Computed values

Formula	Space group	System	Functional	Remark	Result	expt.
cubic MgCd3S4	No. 215	-	GLLB-SC	-	harmonic mean of the directional hole effective masses 0.519 m0	-
NbS2	-	sheet, bilayer, one layer rotated by 180°, S at the hollow site	rev-vdW-DF2	-	a 3.323 angstrom; avg. NN distance rNN 2.476 angstrom; thickness excluding van der Waals radii 9.066 angstrom; spacing d between monolayer centers in the bilayer 5.928 angstrom	-
tetragonal WMo3	No. 123	-	optB88-vdW	-	formation energy per atom 0.0 eV atom⁻¹	-
monoclinic Y2TaNbO8	No. 3	1:1 superlattice	DFT (PBE)	-	electron band mass 2.60 m0	-
tetragonal TiGaAl2As4	No. 115	-	rVV10	-	calculated band gap 0.0 eV	-
InS	-	sheet, bilayer, one layer rotated by 180°, S at the hollow site	r2SCAN meta-GGA	-	calculated band gap 1.8 eV	-
BiSbSe2Te	-	sheet, two layers, turned 180°, Se over Se	r2SCAN+D3(BJ)	-	E_vac − E_VBM 5.7 eV	-
Al2Ga2N2PAs	Pm	1 + 1 superlattice	DFT (PBEsol)	-	density of electronic states g(E) within roughly 0.4 eV on either side of the Fermi level 0.109 states/eV per atom	-
InGaSSe	-	sheet, two layers, turned 180°, S over Ga	vdW-DF2	doubtful	conduction band minimum below the vacuum level 4.4 eV	-
Al2SbAs	P-4m2	2 + 2 superlattice	DFT-LDA	-	Hill shear modulus 36.51 GPa; E_VRH 92.10 GPa	-
AlYO3	R-3c	-	MACE-MPA-0 (machine-learned potential)	-	mean atomic volume 10 Å3/atom	AlYO3 (P63/mmc): volume 12.34 Å³/atom (diffraction)
monoclinic Co4NiPtCu2	No. 10	2:2 superlattice	DFT (PBE)	-	density of electronic states g(E) within roughly 0.4 eV on either side of the Fermi level 1.176 states/eV per atom; degree of spin polarisation around EF -66.34 %; largest local spin magnetic moment μ_spin 1.810 Bohr magnetons	-
BiSbSeTe2	-	sheet, two layers, parallel, Te over Se	r2SCAN+D3(BJ)	-	bilayer E_bind per unit area 0.313 J m-2	-
Sc2TaNbRu2Fe2	Pma2	2 + 2 superlattice	SevenNet-l3i5 (machine-learned potential)	-	formation energy per atom -0.4 eV atom⁻¹	-
InGaS2	-	sheet, 180°-twisted bilayer, S-on-In stacking	BLYP+D3	doubtful	E_vac − E_VBM 6.0 eV	-
CsSnCl2Br perovskite	No. 123	-	PET-OMat-S (machine-learned potential)	-	Hill shear modulus 8.97 GPa; E_VRH 23.50 GPa; elastic stiffness constant C11 47.13 GPa; elastic stiffness constant C12 9.39 GPa; elastic stiffness constant C13 7.20 GPa; elastic stiffness constant C33 43.91 GPa	-
monoclinic ZrTiCl8	No. 3	1:1 superlattice	HSE06 hybrid DFT	-	calculated band gap 3.7 eV	-
orthorhombic Ti6AlInC2	No. 51	2:2 superlattice	DFT (PBEsol)	-	density of electronic states g(E) within roughly 0.4 eV on either side of the Fermi level 0.667 states/eV per atom	-
tetragonal Zr2NiPtGe2	No. 115	4:4 superlattice	PET-OMat-S (machine-learned potential)	-	formation energy per atom -0.9 eV atom⁻¹	-
tetragonal CuNiMnIn	No. 129	1:1 superlattice	revPBE	doubtful: it includes the strain energy of another functional's geometry	formation energy per atom 0.0 eV atom⁻¹	-
CuAu-ordered Ga2AsP	No. 115	1:1 superlattice	DFT (PBE)	-	mean atomic volume 22 Å3/atom	-
LaTeF	P63mc	-	DFT (PBEsol)	-	static dielectric constant ε0 15	-
TaNbCN	Pma2	2 + 2 superlattice	DFT (PBE)	-	mean atomic volume 11 Å3/atom	-
monoclinic Cd2TeSe	No. 12	-	PW91	doubtful	density of electronic states g(E) within roughly 0.4 eV on either side of the Fermi level 0.207 states/eV per atom	-
Co2NiIrAl4	P4/mmm	1 + 1 superlattice	DFT (PBEsol)	-	density 8.243 g cm⁻³; avg. NN distance rNN 2.485 angstrom; a 4.074 angstrom; c 5.786 angstrom; average distance between Ni and its 8 nearest neighbours 2.471 angstrom; average distance between Ir and its 8 nearest neighbours 2.526 angstrom	-
WSeTe	-	sheet	HSE06@PBE	doubtful	E_vac − E_VBM 5.5 eV	-
rhombohedral RuPd	No. 166	2:2 superlattice	PET-OMAD-S (machine-learned potential)	-	mean atomic volume 14 Å3/atom	-
BiSbSe3	-	sheet, two layers, turned 180°, Se over Se	PBE+D3(BJ)	-	bilayer E_bind per unit area 0.220 J m-2	-
orthorhombic CoNiSi2	No. 25	-	PET-OMat-S (machine-learned potential)	-	mean atomic volume 11 Å3/atom	-
monoclinic TaNbSb4	No. 13	2:2 superlattice	DFT (PBEsol)	-	average distance between Ta and its 9 nearest neighbours 2.915 angstrom; average distance between Nb and its 9 nearest neighbours 2.914 angstrom	-
orthorhombic MoNiCuAl	No. 47	-	DFT (PBEsol)	-	mean atomic volume 13 Å3/atom	-
monoclinic Ga2AlInO6	No. 6	2:2 superlattice	SevenNet-l3i5 (machine-learned potential)	-	Hill shear modulus 52.06 GPa; E_VRH 139.2 GPa; ν (Hill average) 0.337; longitudinal sound velocity vl (polycrystalline) 6.229 km s⁻¹; polycrystalline transverse sound velocity 3.089 km s⁻¹; Debye temperature ΘD from the average sound velocity 457.5 K	-